GW (G0W0 from PBE) predicts that Rb2SnBr3Cl3 [Fmm2, no. 42] has a calculated energy band gap of 3.97 eV. When Rb2SnBr3Cl3 (alloy, Fm-3m) is measured, the optical gap is 3.14 eV (diffuse reflectance).